DFT results

LiY3Se4 (I4/mmm) by LAK => V/N 24.3 A^3/atom
K2InGaSn4 (P2_12_12_1) by r2SCAN+rVV10 => V/N 30.1 A^3/atom
Li5SbO5 (C2/m) by r2SCAN meta-GGA => V/N 9.7 A^3/atom; vs measured: volume = 9.64 Å³/atom (diffraction)
lutetium scandium oxide (R-3) by HSE06+D3 => V/N 12.3 A^3/atom
CoAl3O6 (R3) by r2SCAN+U => V/N 8.5 A^3/atom
scheelite-type lead(II) molybdate by r2SCAN meta-GGA => V/N 15.0 A^3/atom; vs measured: volume = 14.90 Å³/atom (diffraction)
SrSn3 (R-3m) by r2SCAN meta-GGA => V/N 29.7 A^3/atom
Ti5MoB4C2N2 (R-3m) by r2SCAN meta-GGA => V/N 9.3 A^3/atom
Ag6Cd3As4Se9S3 (R3) by r2SCAN meta-GGA => V/N 26.0 A^3/atom
Bi4Se5S (P2_1/m) by r2SCAN+rVV10 => V/N 28.0 A^3/atom
CePd6O8 (Fm-3m) by r2SCAN meta-GGA => V/N 14.9 A^3/atom
potassium cuprate(III) (C2/m) by r2SCAN+U => V/N 14.7 A^3/atom; vs measured: KCuO2 (Cmcm): volume = 17.33 Å³/atom (diffraction)